First-principles data

hexagonal boron nitride (space group P-6m2, No. 187), 2D form, 4-layer stack; GGA-PBEsol; calculated E_gap 4.25 eV; vs measured: BN (P-6m2): optical gap 6.15 eV (nanostructure, 1 layer, 4 K, deep-UV reflectance contrast)
monoclinic Y2Sc2InN5(100) surface (space group C2/m, No. 12), film thickness 9.6 Å; GGA-PBE; calculated E_gap 0.00 eV
ferroelectric lithium tantalate(11-20) surface (space group R3c, No. 161), film thickness 5.1 Å; HSE06@PBE; calculated E_gap 5.67 eV; vs measured: bulk LiTaO3 (R3c): band gap 4.8 eV
hexagonal LiCdSn(11-20) surface (space group P63/mmc, No. 194), film thickness 4.8 Å; GGA-PBEsol; calculated E_gap 0.00 eV
monoclinic Cd4HgTe2Se3 (space group Cm, No. 8); GGA-PBE (remark: doubtful: the gap is so narrow that the bands may be crossed or inverted); calculated E_gap 0.14 eV
Mg3H2Cl4, (100) surface slab, around 7 Å in thickness, indices relative to the ordered structure's axes, outermost Cl exchanged for Br; HSE06@PBE; calculated E_gap 5.36 eV
cubic Ag4Br3Cl (space group Pm-3m, No. 221); GGA-PBEsol; calculated E_gap 0.40 eV
tetragonal hafnium titanate(100) surface (space group I-4m2, No. 119), film thickness 5.9 Å; HSE; calculated E_gap 4.12 eV; vs measured: HfTiO4 (orthorhombic, Pbcn): optical gap 3.42 eV (film, annealed, indirect allowed transition, XPS Hf:Ti 0.38:0.62, optical absorption)
tetragonal Pb4SSe3(110) surface (space group P4/mmm, No. 123), film thickness 6.0 Å; HSE; calculated E_gap 1.89 eV
magnesia; LAK; calculated E_gap 5.55 eV; vs measured: band gap 7.8 eV
molybdenum(110) surface, film thickness 8.9 Å; r2SCAN+D3(BJ)-ATM+SOC; calculated E_gap 0.00 eV; vs measured: bulk Mo (Im-3m): band gap 0 eV (a metal, no gap)
triclinic In3GaTe4(010) surface (space group P-1, No. 2), film thickness 13.9 Å; rev-vdW-DF2; calculated E_gap 0.00 eV
Ga2TeSe (space group R3m), sheet, 3 layers; r2SCAN+D4; calculated E_gap 0.98 eV; vs measured: GaTe0.5Se0.5 (alloy, monoclinic, C2/m): band gap 1.8 eV (nanostructure, photoluminescence)
SnGeO4, (001) film, about 8 Å thick ({101} on the underlying tetragonal axes); WC; calculated E_gap 0.84 eV
rhombohedral RuIr(11-20) surface (space group R-3m, No. 166), film thickness 8.0 Å; GGA-PBEsol; calculated E_gap 0.00 eV
α-nickel monosulfide(10-10) surface (space group P63/mmc, No. 194), film thickness 6.0 Å; GGA-PBE; calculated E_gap 0.00 eV; vs measured: bulk NiS (hexagonal NiAs-type, low-temperature phase, P63/mmc): band gap 0.15 eV (single crystal, optical reflectivity)